RbNaLiSb [R3m] | PET-OMat-S (machine-learned potential) | volume per atom 36 Å^3/atom
CaLu2Ru [P4/mmm] | optB88-vdW | volume per atom 26 Å^3/atom
Pb3Zn2Se5 [R3m], (0001) plane strained biaxially by -1% | r2SCAN+rVV10 | volume per atom 27 Å^3/atom
Ag5Cu3 [P4/mmm] | r2SCAN (remark: doubtful: two programs disagree under PBEsol) | volume per atom 15 Å^3/atom
Ga2AlAsSb2 [Imm2] | PBEsol | volume per atom 27 Å^3/atom
Ba4C3F [Pm-3m] | LDA | volume per atom 23 Å^3/atom
Rb4Pd2SeS3 [Cm] | r2SCAN | volume per atom 27 Å^3/atom
AgIn2BiS2 [I-4m2] | r2SCAN | volume per atom 29 Å^3/atom
CsMgAgSe2 [Cmme] | N12 | volume per atom 30 Å^3/atom
cubic TiS2, (110) plane strained biaxially by -2.25% | OFR2 | volume per atom 18 Å^3/atom; vs measured: unstrained TiS2 (C2/m): volume 39.12 Å³/atom (diffraction)
Li2MgZnH6 [R3] | N12 | volume per atom 9 Å^3/atom
Y6Zn2AlIn3 [I4mm] | r2SCAN | volume per atom 25 Å^3/atom